Computed values

ilmenite-type GeMgO3 (-0.5% strain applied along the [0001] axis) was studied in LDA, where its theoretical direct band gap equals 4.153 eV. Measurements on unstrained GeMgO3 (Pbca) find an optical gap of 5.68 eV (polycrystal, 295 K, diffuse reflectance).
MgScTa (I4mm, No. 107) was studied in PBEsol, where its enthalpy of formation equals 0.12 eV/atom.
Within MS-B86bl, GeNbTa (P-62m, No. 189) (remark: doubtful: it includes the strain energy of another functional's geometry) is found to have an enthalpy of formation of -0.32 eV/atom.
BaAl2ZrO6 (P4/mmm) was studied in MACE-MPA-0 (machine-learned potential), where its isotropic shear modulus μ (Hill approximation) equals 109.6 GPa, its modulus of elasticity (Hill average) equals 272.2 GPa, its second-order elastic constant C11 equals 286.4 GPa, its second-order elastic constant C12 equals 153.6 GPa, its second-order elastic constant C13 equals 100.5 GPa and its second-order elastic constant C33 equals 298.6 GPa.
Within HSE06, MgCd4O5 (I4/m) (+1% uniaxial strain along [100]) is found to have a lattice parameter c of 4.620 Å, a density of 7.352 g cm⁻³, an avg. NN distance r_NN of 2.231 Å, a shortest bond length from Mg to its first coordination sphere of 2.153 Å, a longest Mg–X distance (X = first-shell neighbor) of 2.310 Å and an average Poisson strain of -0.325 %.
AsKSr (P4/nmm, No. 129) was studied in AM05, where its volume equals 37.5 Å^3/atom.
Within rMS-RPBEl, Co3RuSc4 (P4/mmm, No. 123) is found to have a volume of 15.6 Å^3/atom.
C6H8P2O4 (P21/c) was studied in HSE06+D3(BJ), where its theoretical E_g equals 3.05 eV.
Within r²SCAN, HfPt8 (I4/mmm, No. 139) is found to have a DOS near E_F (about ±0.2 eV) of 0.885 states/eV per atom.
Within r²SCAN, InNiZn2 (P63/mmc, No. 194) is found to have a volume of 15.5 Å^3/atom.
L12 FePd3 (Pm-3m, No. 221) was studied in HSEsol, where its net magnetic moment μ equals 1.15 μB per atom. Experiment gives FePd3 (Pm-3m) a saturation moment per atom of 1.06 μB (Cu3Au type, 300 K).
O3SnZn (R32, No. 155) was studied in PBEsol, where its lowest zone-centre optic mode frequency (negative when imaginary) equals 95.05 1/cm.
Within GFN1-xTB (tight binding), Ge4Si7Sn (P3m1, No. 156) is found to have an isotropic shear modulus μ (Hill approximation) of 35.49 GPa, a modulus of elasticity (Hill average) of 92.23 GPa, a second-order elastic constant C11 of 128.3 GPa, a second-order elastic constant C12 of 54.82 GPa, a second-order elastic constant C13 of 44.49 GPa and a second-order elastic constant C33 of 145.5 GPa.
chalcopyrite AgInSe2 (biaxially strained by -0.5% in the (110) plane) was studied in PET-OMAD-S (machine-learned potential), where its volume equals 27.2 Å^3/atom. In experiments on unstrained AgInSe2 (I-42d), the volume is 27.00 Å³/atom (diffraction).
Within OFR2, AlB4Fe3 (Pmmm, No. 47) is found to have a DOS near E_F (about ±0.2 eV) of 0.357 states/eV per atom, a spin polarization near E_F of -24.63 % and a maximum atom-resolved spin moment of 1.259 μ_B.
Within LDA, beta-FeSi2 is found to have a theoretical direct band gap of 0.733 eV. Measurements on FeSi2 (Cmce) find a smallest direct gap of 0.87 eV (β, 77 K, optical measurements).
LiNbO2 (P63/mmc, No. 194) was studied in LDA, where its theoretical direct band gap equals 1.652 eV.
Mn6C2O (Cmmm) was studied in PBEsol, where its lowest zone-centre optic mode frequency (negative when imaginary) equals -81.57 1/cm.
N5NbTi4 (I4/mmm, No. 139) was studied in r²SCAN, where its enthalpy of formation equals -1.78 eV/atom.
AuGaS2 (I-42d, No. 122) was studied in vdW-DF3-opt2, where its volume equals 21.3 Å^3/atom.
Within r²SCAN, CMo2 (Pnma, No. 62) is found to have a DOS near E_F (about ±0.4 eV) of 0.502 states/eV per atom.
Within r²SCAN, F4HLi5 (R-3m, No. 166) is found to have an enthalpy of formation of -2.67 eV/atom.
Within r²SCAN, CoGa5Lu (P4/mmm, No. 123) (+1.6% strain applied along the [110] axis) is found to have a volume of 16.5 Å^3/atom.
Sr2MnNbO6 (Fm-3m) (started as Fm-3m) was studied in r²SCAN, where its DOS near E_F (about ±0.2 eV) equals 0.166 states/eV per atom, its spin polarization near E_F equals 100 % and its maximum atom-resolved spin moment equals 3.703 μ_B.
CrTi3Zr2 (R-3m, No. 166) was studied in OFR2, where its net magnetic moment μ equals 0.27 μB per atom.
Rh5Fe (P4/mmm) was studied in PBEsol, where its volume equals 13.2 Å^3/atom.
Within r²SCAN, FLuO3Se (P-1, No. 2) (biaxially strained by -1% in the (001) plane) is found to have a lattice constant a of 4.248 Å, a unit cell dimension b of 6.384 Å, a lattice parameter c of 6.826 Å, a density of 5.844 g cm⁻³, an avg. NN distance r_NN of 1.848 Å and a shortest bond length from O to its first coordination sphere of 1.676 Å. When FLuO3Se (P-1) is measured, a = 6.45, b = 6.846, c = 4.281 Å (295 K, powder X-ray diffraction, on the paper's own axes).
AuCuSn (I4/mmm, No. 139) (biaxially strained by +2% in the (001) plane) was studied in HSE06, where its volume equals 18.7 Å^3/atom.
Ti4IrCo (P4/mmm) (+2.4% shear strain between [100] and [001]) was studied in PBEsol, where its theoretical E_g equals 0.00 eV.
Within HSE06, GeO (P4/nmm, No. 129) is found to have a median of the energy distribution of optical transitions of 6.584 eV.
EuGe2Mg2 (I4/mmm, No. 139) was studied in PBEsol, where its theoretical E_g equals 0.00 eV.
AuCu2In4 (C2/m, No. 12) was studied in PBEsol, where its ⟨d⟩ from the Cu site to its 8 NNs equals 2.691 Å.